First-principles data

r2SCAN-L predicts that YZrCu₂Ga₂ [P6̄m2, No. 187] has an atomic volume of 17.9 Å³/atom.
DFT-PBEsol gives Cs2PbI2At2 [I4/mmm] (at 1.5 GPa) an atomic volume of 48.5 Å³/atom.
As measured, TiS2 (P-3m1) has a volume of 18.96 Å³/atom (diffraction). DFT (LDA) predicts that 1T-TiS₂ has an atomic volume of 17.3 Å³/atom.
MACE-MPA-0 (machine-learned potential) predicts that Sr₂Ni₃AuZn₄ [Amm2, No. 38] has an atomic volume of 19.2 Å³/atom.